Computed values

According to MS-B86bl, BeLiAs (P4/nmm) has a formation energy per atom of -0.52 eV atom⁻¹.

At the hybrid DFT (HSE06) level, MgMo2O4 (Fd-3m) shows a formation energy per atom of -1.71 eV atom⁻¹.

According to r2SCAN+rVV10, Sn2NiRuNb2 (I-42d) has a formation energy per atom of -0.36 eV atom⁻¹.

At the DFT (r2SCAN) level, Mg3CaH4P4 (P2) (remark: doubtful: it relaxed to a cell whose proportions differ from the given one's by over 8%) shows a formation energy per atom of -0.50 eV atom⁻¹.

At the PET-OMAD-S (machine-learned potential) level, Ca2PI (R3m) shows a formation energy per atom of -1.46 eV atom⁻¹.

At the mBEEF level, Al2Mo5TiC4 (P3m1) (remark: doubtful: it includes the strain energy of another functional's geometry) shows a formation energy per atom of -0.14 eV atom⁻¹.

According to hybrid DFT (HSE06), Sc4TeSe5 (C2) has a formation energy per atom of -1.82 eV atom⁻¹.

According to DFT (LDA), Ag3Si (Pmm2) (remark: doubtful: it includes the strain energy of another functional's geometry) has a formation energy per atom of 0.13 eV atom⁻¹.

At the PET-MAD-S 1.6 (machine-learned potential) level, ZnGaCu (P4/nmm) shows a formation energy per atom of 0.01 eV atom⁻¹.

At the hybrid DFT (HSE06) level, Mo2Ta3Nb4 (P-3m1) (remark: doubtful: it includes the strain energy of another functional's geometry) shows a formation energy per atom of -0.04 eV atom⁻¹.

At the hybrid DFT (HSE06) level, BaCaPdO4 (P2/m) shows a formation energy per atom of -1.79 eV atom⁻¹.

At the hybrid DFT (HSE06) level, Al3La (Pmmn) shows a formation energy per atom of -0.47 eV atom⁻¹. In experiments on Al3La (P63/mmc), the formation enthalpy is -176 kJ/mol (powder, direct calorimetry).

At the PBEsol+D3(BJ) level, Ga2AgLiTe4 (I-4) (remark: doubtful: it includes the strain energy of another functional's geometry) shows a formation energy per atom of -0.31 eV atom⁻¹.

At the MS2 level, CaRbCsClI3 (Imm2) (remark: doubtful: it includes the strain energy of another functional's geometry) shows a formation energy per atom of -1.94 eV atom⁻¹.

According to PET-OMat-S (machine-learned potential), IrMoGeSi (P4mm) has a formation energy per atom of -0.14 eV atom⁻¹.

At the RPA@r2SCAN level, PdPtRuW (Pmmm) shows a formation energy per atom of -0.05 eV atom⁻¹.